cubic Ba2ZnMoO6 (Fm-3m, #225) (4 GPa) was studied in GGA-PBE, where its length of lattice vector a equals 8.128 angstrom, its density ρ equals 6.581 g cm⁻³, its average nearest-neighbor distance ⟨dNN⟩ equals 2.141 angstrom, its shortest Mo–neighbor distance in the first coordination shell equals 1.932 angstrom, its longest Mo–X distance (X = first-shell neighbor) equals 1.932 angstrom and its relative volume change equals -2.959 %. In the lab, Ba2ZnMoO6 (Fm-3m) at ambient pressure shows a = 8.103 Å.
Cd2PbSSe2 (I-4m2) was studied in revPBE+D3(BJ) (remark: without LO-TO splitting), where its highest-frequency Γ mode without LO–TO splitting equals 258 cm⁻¹.